Cs2AgFeCl6 double perovskite: calculated and measured properties

Band gap. Experiment gives 1.6 eV (cubic double perovskite, UV-Vis diffuse reflectance) and 1.55 eV. Calculations give 2.17 eV with HSE06, 0.76 eV with r2SCAN and 1.18 eV with r2SCAN+U+rVV10.